DFT results

We ran PBE+D3(BJ) on MoReS2Se2 (P3m1, no. 156) and found that its lattice parameter along the a axis is 3.182 Å, its length of lattice vector c is 12.43 Å, its mass density is 7.683 g/cm^3 and its mean nearest-neighbour distance is 2.437 Å.
When Mg3Pd3As4 (P-43m, no. 215) (-0.8% uniaxial strain along [111]) is calculated with DFT-PBEsol, the lattice parameter along the a axis is 5.926 Å, the mass density is 5.522 g/cm^3, the mean nearest-neighbour distance is 2.539 Å, the shortest Mg–neighbor distance in the first coordination shell is 2.762 Å, the longest Mg–X distance (X = first-shell neighbor) is 2.971 Å and the average Poisson strain is 0.292 %.
We ran DFT-PBEsol on GaAlNP (P3m1, no. 156) (+1.2% uniaxial strain along [11-20]) and found that its lattice parameter along the a axis is 3.499 Å, its length of lattice vector c is 5.806 Å, its mass density is 3.791 g/cm^3, its mean nearest-neighbour distance is 2.033 Å, its shortest Ga–neighbor distance in the first coordination shell is 2.087 Å and its longest Ga–X distance (X = first-shell neighbor) is 2.339 Å.
When MnFe2Pd2Ni7 (P4mm) is calculated with DFT-PBEsol, the lattice parameter along the a axis is 3.598 Å, the length of lattice vector c is 10.65 Å, the mass density is 9.520 g/cm^3, the mean nearest-neighbour distance is 2.488 Å, the shortest Fe–neighbor distance in the first coordination shell is 2.438 Å and the longest Fe–X distance (X = first-shell neighbor) is 2.576 Å.
When Re4Co3B4 (P4/mbm, no. 127) is calculated with DFT-PBE, the lattice parameter along the a axis is 5.295 Å and the length of lattice vector c is 7.969 Å.
When In5P3As2 (R3m, no. 160) is calculated with DFT-PBEsol, the lattice parameter along the a axis is 4.216 Å, the length of lattice vector c is 51.65 Å, the mass density is 5.118 g/cm^3, the mean nearest-neighbour distance is 2.564 Å, the shortest P–neighbor distance in the first coordination shell is 2.546 Å and the longest P–X distance (X = first-shell neighbor) is 2.567 Å.
We ran DFT-PBE on NaLiO8Cl2 (Amm2, no. 38) (-2.4% biaxial strain in the (100) plane) and found that its lattice parameter along the a axis is 7.053 Å, its unit-cell parameter b is 6.646 Å, its length of lattice vector c is 6.755 Å, its mass density is 2.400 g/cm^3, its mean nearest-neighbour distance is 1.592 Å and its shortest Li–neighbor distance in the first coordination shell is 2.152 Å.
When MnReS4 (P-1, no. 2) (-1.5% uniaxial strain along [001]) is calculated with PBE+D3(BJ), the lattice parameter along the a axis is 6.197 Å, the unit-cell parameter b is 6.210 Å, the length of lattice vector c is 6.237 Å, the mass density is 6.124 g/cm^3, the mean nearest-neighbour distance is 2.281 Å and the shortest S–neighbor distance in the first coordination shell is 2.231 Å.
When PbZn3Se2Te2 (Cm, no. 8) (+1.2% biaxial strain in the (010) plane) is calculated with DFT-PBEsol, the lattice parameter along the a axis is 15.67 Å, the unit-cell parameter b is 4.132 Å, the length of lattice vector c is 7.320 Å, the mass density is 6.041 g/cm^3, the mean nearest-neighbour distance is 2.564 Å and the shortest Se–neighbor distance in the first coordination shell is 2.443 Å.
We ran PBE+U on RbK7Co2O6 (C2/m, no. 12) and found that its lattice parameter along the a axis is 11.82 Å, its unit-cell parameter b is 5.097 Å, its length of lattice vector c is 11.73 Å and its β angle of the conventional unit cell is 93.00 °.
When GaAlN2 (P3m1) (+1% uniaxial strain along [11-20]) is calculated with DFT-PBEsol, the lattice parameter along the a axis is 3.146 Å, the length of lattice vector c is 5.087 Å, the mass density is 4.718 g/cm^3, the mean nearest-neighbour distance is 1.910 Å, the shortest Ga–neighbor distance in the first coordination shell is 1.934 Å and the longest Ga–X distance (X = first-shell neighbor) is 1.961 Å.
We ran DFT-PBEsol on Sc3AlN4 (C2/m, no. 12) and found that its lattice parameter along the a axis is 10.24 Å, its unit-cell parameter b is 3.093 Å, its length of lattice vector c is 5.374 Å, its mass density is 4.313 g/cm^3, its mean nearest-neighbour distance is 2.157 Å and its β angle of the conventional unit cell is 99.55 °.
When WHfO4 (Cmmm, no. 65) (at 8 GPa) is calculated with DFT-PBEsol, the lattice parameter along the a axis is 6.718 Å, the unit-cell parameter b is 6.876 Å, the length of lattice vector c is 2.988 Å, the mass density is 10.26 g/cm^3, the mean nearest-neighbour distance is 2.001 Å and the mean Hf-site bond distance (CN = 6) is 2.048 Å.
When rutile HfO2 (+1.6% biaxial strain in the (001) plane) is calculated with DFT-PBEsol, the lattice parameter along the a axis is 4.888 Å, the length of lattice vector c is 3.167 Å, the mass density is 9.238 g/cm^3, the mean nearest-neighbour distance is 2.081 Å, the shortest O–neighbor distance in the first coordination shell is 2.081 Å and the longest O–X distance (X = first-shell neighbor) is 2.106 Å. Experiment gives unstrained HfO2 (phase not stated) a density of 10.2 g/cm³.
When WRuIr2 (Pmm2, no. 25) (+1% uniaxial strain along [001]) is calculated with DFT-PBEsol, the lattice parameter along the a axis is 2.729 Å, the unit-cell parameter b is 4.339 Å, the length of lattice vector c is 4.811 Å, the mass density is 19.51 g/cm^3, the mean nearest-neighbour distance is 2.683 Å and the shortest Ir–neighbor distance in the first coordination shell is 2.670 Å.
We ran DFT-PBEsol on La2CoTiO6 (P4/mmm, no. 123) and found that its lattice parameter along the a axis is 3.876 Å, its length of lattice vector c is 7.571 Å, its mass density is 7.016 g/cm^3 and its mean nearest-neighbour distance is 2.050 Å.
When Mo3ReS4Se4 (P-6m2, no. 187) is calculated with PBE+D3(BJ), the lattice parameter along the a axis is 3.229 Å, the length of lattice vector c is 24.55 Å, the mass density is 6.876 g/cm^3 and the mean nearest-neighbour distance is 2.451 Å.
When Cd3B2Sn3C2 (P-6m2, no. 187) (-0.8% biaxial strain in the (0001) plane) is calculated with DFT-PBE, the lattice parameter along the a axis is 3.840 Å, the length of lattice vector c is 14.26 Å, the mass density is 6.740 g/cm^3, the mean nearest-neighbour distance is 2.337 Å, the shortest C–neighbor distance in the first coordination shell is 2.217 Å and the longest C–X distance (X = first-shell neighbor) is 2.544 Å.
When MgCd2SnO4 (Amm2, no. 38) is calculated with r²SCAN+D3(BJ), the lattice parameter along the a axis is 3.718 Å, the unit-cell parameter b is 6.892 Å, the length of lattice vector c is 9.259 Å, the mass density is 6.046 g/cm^3, the mean nearest-neighbour distance is 2.047 Å and the shortest Mg–neighbor distance in the first coordination shell is 1.944 Å.
When Hf2CN (R-3m, no. 166) (+1% biaxial strain in the (0001) plane) is calculated with DFT-PBEsol, the lattice parameter along the a axis is 3.254 Å, the length of lattice vector c is 31.30 Å, the mass density is 13.29 g/cm^3, the mean nearest-neighbour distance is 2.264 Å, the shortest C–neighbor distance in the first coordination shell is 2.257 Å and the longest C–X distance (X = first-shell neighbor) is 2.312 Å.
We ran DFT-PBE on PtNi3 (C2/m, no. 12) and found that its lattice parameter along the a axis is 8.571 Å, its unit-cell parameter b is 2.648 Å, its length of lattice vector c is 8.831 Å, its mass density is 12.57 g/cm^3, its mean nearest-neighbour distance is 2.486 Å and its β angle of the conventional unit cell is 101.9 °.
We ran DFT-PBE on W4GeSi7 (Pm, no. 6) (-0.8% biaxial strain in the (001) plane) and found that its lattice parameter along the a axis is 4.537 Å, its unit-cell parameter b is 4.553 Å, its length of lattice vector c is 7.966 Å, its mass density is 10.13 g/cm^3, its mean nearest-neighbour distance is 2.602 Å and its shortest Ge–neighbor distance in the first coordination shell is 2.635 Å.
We ran DFT-PBEsol on Ba2TiPbO6 (Amm2, no. 38) and found that its lattice parameter along the a axis is 8.118 Å, its unit-cell parameter b is 5.921 Å, its length of lattice vector c is 5.990 Å, its mass density is 7.218 g/cm^3, its mean nearest-neighbour distance is 2.118 Å and its shortest Ti–neighbor distance in the first coordination shell is 1.829 Å.
We ran DFT-PBE on Bi2O2Se (I4/mmm, no. 139) (+1.5% uniaxial strain along [001]) and found that its lattice parameter along the a axis is 3.914 Å, its length of lattice vector c is 12.58 Å, its mass density is 9.116 g/cm^3, its mean nearest-neighbour distance is 2.541 Å, its shortest Bi–neighbor distance in the first coordination shell is 2.343 Å and its longest Bi–X distance (X = first-shell neighbor) is 2.343 Å. As measured, unstrained Bi2O2Se (body-centred tetragonal layered, I4/mmm) has a = 3.89 Å (X-ray diffraction).